Simulation summary

Compound & Symmetry & System & Functional & Remark & Result & experimental value \\
\hline
monoclinic Ni$_2$PtPdTi$_4$Si$_4$ & Pm, monoclinic & - & MACE-MPA-0 (machine-learned potential) & - & incompressibility 151 GPa & - \\
tetragonal Mn$_5$WSc$_4$ & P4/mmm, tetragonal & AFM, alternating (110) planes & GGA-PBEsol & - & largest local spin magnetic moment μ$_{spin}$ 2.338 μ_B; E − E$_{FM}$ (FM-initialized reference) 75.33 meV per Mn atom; near-E$_F$ spin polarization -3.18 % & - \\
monoclinic AuCrSe$_4$ & P2/m, monoclinic & 120° magnetic spiral & GGA-PBEsol & - & average distance from each atom to its closest neighbor 2.479 angstrom & - \\
Ga6N2P3As & Cm & - & GGA-PBEsol & - & cell volume per atom 17.2 Å³ per atom & - \\
hexagonal Al$_{11}$InO$_{17}$ & P6$_3$/mmc, hexagonal & (10$\bar{1}$0) in-plane biaxial strain of +2% & GGA-PBEsol & without LO-TO splitting & ω$_{max}$(Γ) 939 cm⁻¹ & - \\
monoclinic Sc$_6$GeTe$_4$S & C2/m, monoclinic & - & OFR2 & - & density of electronic states g(E) within roughly 0.4 eV on either side of the Fermi level 0.554 states/eV per atom & - \\
orthorhombic Ga$_2$Ca$_2$O$_5$ & Ima2, orthorhombic & - & GGA-PBEsol & - & conduction-band effective mass 0.31 mₑ & - \\
monoclinic ordered Al$_2$Te$_{0.5}$Se$_{2.5}$ & C2, monoclinic & - & GGA-PBEsol & - & conduction-band effective mass 0.09 mₑ & - \\
monoclinic InScLa$_2$O$_6$ & P2$_1$/c, monoclinic & - & evGW0@r²SCAN & - & calculated bandgap energy 5.73 eV & - \\
orthorhombic WTa$_3$ & Immm, orthorhombic & [100], [010] shear strain component = +3.6% & r²SCAN & - & average distance from each atom to its closest neighbor 2.765 angstrom; smallest first-neighbour distance of tungsten 2.760 angstrom; largest W–ligand distance in the first coordination shell 2.877 angstrom & - \\
CaCrCoC2 & I-4m2 & - & GGA-PBEsol & - & formation energy per atom -0.13 eV atom⁻¹ & - \\
Ru2RhNi2Ga5 & R-3m & - & GGA-PBEsol & - & density of electronic states g(E) within roughly 0.2 eV on either side of the Fermi level 0.420 states/eV per atom & - \\
orthorhombic PdGe$_2$ & Cmce, orthorhombic & - & GGA-PBEsol & - & cell volume per atom 17.1 Å³ per atom & - \\
triclinic RhCoW$_2$ & P1, triclinic & P1 chemical order, 67% hetero-pairs & GGA-PBEsol & - & calculated bandgap energy 0.00 eV & - \\
tetragonal Zn$_2$CuCaSe$_4$ & I$\bar{4}$2m, tetragonal & - & PET-MAD-S 1.6 (machine-learned potential) & - & cell volume per atom 24.9 Å³ per atom & - \\
tetragonal Ni$_3$Hf$_5$ & P4/mmm, tetragonal & - & rev-vdW-DF2 & doubtful: it includes the strain energy of another functional's geometry & formation energy per atom -0.36 eV atom⁻¹ & - \\
cubic ZrPbS$_3$ & Pm$\bar{3}$m, cubic & - & LDA (VWN) & doubtful & conduction-band effective mass 0.25 mₑ & - \\
tetragonal CuAlCo$_5$ & I4mm, tetragonal & (001) in-plane biaxial strain of +1.6% & EAM (force field) & doubtful: it relaxed to a cell whose proportions differ from the given one's by over 8% & strain energy per atom 1.651 meV atom⁻¹; average in-plane normal stress (+ tensile, − compressive) 1.321 GPa & - \\
tetragonal PdGaAu$_2$Zr$_8$ & P422, tetragonal & - & GGA-PBEsol & - & density of electronic states g(E) within roughly 0.4 eV on either side of the Fermi level 1.224 states/eV per atom & - \\
cubic FeNi & Pm$\bar{3}$m, cubic & - & WC & - & total magnetic moment per atom 1.73 μB per atom & Fe0.5Ni0.5 (alloy, Fm-3m): saturation moment per atom 1.69 μB (experimental value quoted from Swartzendruber et al.) \\
orthorhombic Hf$_2$CaKO$_6$ & Cmmm, orthorhombic & - & SevenNet-0 (machine-learned potential) & - & polycrystalline shear modulus in the Voigt-Reuss-Hill approximation 70.10 GPa; Young's modulus (Voigt–Reuss–Hill average) 178.2 GPa; Poisson's ratio (Voigt–Reuss–Hill average) 0.271; v$_L$ (polycrystal) 5.921 km/s; polycrystalline transverse sound velocity 3.319 km/s; θ$_D$ from elastic constants 457.6 K & - \\
tetragonal IrTi$_5$ & P4/mmm, tetragonal & - & PET-OMAD-S (machine-learned potential) & - & lowest optical-branch frequency at the BZ center (negative for an imaginary mode) 100.2 cm⁻¹ & - \\
Co2Sn3Pb & Pn-3m & - & r²SCAN & doubtful & density of electronic states g(E) within roughly 0.4 eV on either side of the Fermi level 0.680 states/eV per atom & - \\
tetragonal PdCo$_4$Mn$_3$ & P$\bar{4}$m2, tetragonal & - & GGA-PBEsol & doubtful: two programs disagree under PBEsol & cell volume per atom 11.4 Å³ per atom & - \\